When the point defect Ge_Ti in 1T-titanium(IV) sulfide (space group P3̄m1) (1 of 9 replaced) is calculated with HSE06+D3(BJ), the computed width of the largest electronic gap close to E_F is 0.331 eV and the computed energy separation between the highest filled and lowest empty states is 0.331 eV. Measurements on undoped TiS2 (1T, P-3m1) find a band gap of 0.17 eV.
We ran r2SCAN0 on the neutral point defect V_La in rhombohedral perovskite lanthanum gallate (30 atoms/cell) and found that its computed width of the largest electronic gap close to E_F is 2.906 eV, its total spin magnetic moment of the cell is 3 Bohr magnetons and its maximum spin magnetic moment on a single atom is 0.728 Bohr magnetons. In the lab, undoped LaGaO3 (Pnma) shows a band gap of 4.4 eV.
When the point defect Y_Bi in rhombohedral BFO (space group R3c) (1 of 8 replaced) is calculated with DFT (r2SCAN), the computed width of the largest electronic gap close to E_F is 1.868 eV and the computed energy separation between the highest filled and lowest empty states is 1.868 eV.
We ran hybrid DFT (HSE06) on Bi substituting for Cd (site 2 of 2) in Cd3HgTe4 (space group I-42m) (1 in 15) and found that its computed width of the largest electronic gap close to E_F is 1.236 eV and its computed energy separation between the highest filled and lowest empty states is 0.000 eV. When Cd0.75Hg0.25Te (alloy, F-43m) is measured, the optical gap is 1.15 eV (film, electrodeposited as x = 0.72, annealed at 300 C with Hg loss, optical absorption).